Computed values

With r²SCAN, we obtain for Ni2Ge (space group P63/mmc) (+1% biaxial strain in the (0001) plane) a lowest q = 0 optical phonon frequency ν_opt (minus sign if imaginary) of 88.91 cm-1. With r²SCAN, we obtain for B5P2AsBi2 (space group C2) a reciprocal of the direction-averaged inverse hole effective mass of 0.294 m0 and a highest zone-center phonon frequency of the computed cell of 727.2 cm-1. With rVV10, we obtain for ordered ZrS1.5Se0.5 (space group C2/m, No. 12) a reciprocal of the direction-averaged inverse hole effective mass of 0.334 m0, a Hill-averaged shear modulus GH of 15.52 GPa, a Young's modulus (Voigt–Reuss–Hill average) of 40.63 GPa and a Poisson's ratio νH in the Hill approximation of 0.309. Calculations on Sc2SnSi3O11 (space group P1) with rVV10 yield an E_form of -2.78 eV/atom. Calculations on ordered Fe3Sn0.5Ge0.5 (space group P4/mmm, No. 123) with GGA-PBEsol yield an E_form of -0.02 eV/atom. With HSE, we obtain for Mg2AlSi (space group Amm2, No. 38) a calculated bandgap of 0.00 eV. With r²SCAN, we obtain for PtNiGeSi (space group Pmm2, No. 25) a lowest q = 0 optical phonon frequency ν_opt (minus sign if imaginary) of 120.9 cm-1. With MS1, we obtain for NbLiCu4 (space group F-43m, No. 216) a D(E) averaged from about 0.2 eV below to about 0.2 eV above EF of 0.632 states/eV per atom. Calculations on Cr4N (space group Cmmm, No. 65) with HSE (remark: doubtful: it relaxed to a cell whose proportions differ from the given one's by over 8%) yield an E_form of 0.80 eV/atom. In the lab, CdP2 (P43212) shows a band gap of 2.06 eV (single crystal, 300 K). Calculations on cadmium diphosphide (space group Pna21, No. 33) with M06-SX yield a calculated bandgap of 2.15 eV. With HSE, we obtain for titanium monosulfide (space group P-6m2, No. 187) (+0.75% shear strain between [1-100] and [0001]) a lowest q = 0 optical phonon frequency ν_opt (minus sign if imaginary) of 339.2 cm-1. With PET-OMat-S (machine-learned potential), we obtain for GdIr (space group P63/mmc, No. 194) a lowest q = 0 optical phonon frequency ν_opt (minus sign if imaginary) of 78.22 cm-1.